| Compound | Space group | Method | Theoretical bandgap [eV] | expt. |
|---|---|---|---|---|
| NaHf5S8 | P2/m, #10 | r2SCAN | 0.00 | - |
| PbCeTh2O8 | P4/mmm | HSE06 | 0.49 | - |
| 2H-moly disulfide | - | HSE06 | 1.44 | - |
| ScPaHf23Si7O64 | P-42m, #111 | HSE06 | 5.47 | - |
| Ti2O3(HF)(OH)F·2H2O | P-1 | r2SCAN+rVV10 | 3.15 | - |
| LiGdCu8Cd2Sn4Se4S12 | Pm | HSE06 | 1.13 | - |
| ZnV2O6 | C2/m | HSE06 | 4.15 | band gap = 2.09 eV (powder, diffuse reflectance) |
| SnO2 (tin(IV) oxide) | P21/c, #14 | G0W0 with spin-orbit coupling | 3.61 | SnO2 (tetragonal, P42/mnm): band gap = 3.6 eV |
| Mg2ZnBeTe4 | Pmn21, #31 | HSE06 | 2.85 | - |
| CsSi3BP4 | P21/m, #11 | HSE06 | 2.16 | - |
| Cs3Al3Sb4 | P21/c, #14 | HSE06 | 1.57 | - |
| SrCeGd11Cu3O24 | P1, #1 | HSE06 | 2.41 | - |
| Cs2La2Ta3NbO14 | Cmm2, #35 | HSE06 | 3.46 | - |
| Al4As6O21 | P-62c, #190 | r2SCAN | 3.94 | - |
| Be2Ge3As2Te | P-4m2 | an optimally tuned hybrid with spin-orbit coupling | 1.11 | - |
| Li14Ir5B10C10 | R-3m | r2SCAN+D4 | 0.00 | - |
| Ba2AlTaO6 | Fm-3m | HSEsol | 5.22 | - |
| Y4Ir3 | I-43d, #220 | r2SCAN | 0.00 | - |
| Tl4CdO3 | R-3m, #166 | HSE06 | 1.25 | - |
| K2AgNbS4 | Fddd, #70 | r2SCAN+rVV10 | 1.90 | - |
| KVO2(OH)2 (potassium dihydrogen orthovanadate) | P21, #4 | GW (G0W0 from r2SCAN) | 6.62 | - |
| V3GaC2 | P63/mmc, #194 | r2SCAN | 0.00 | - |
| LiSr3AlSb2Se2 | P2/m, #10 | DD-r2SCANH with spin-orbit coupling | 1.36 | - |
| Ag7BeCdIn23As16Se16 | P1 | HSEsol | 0.48 | - |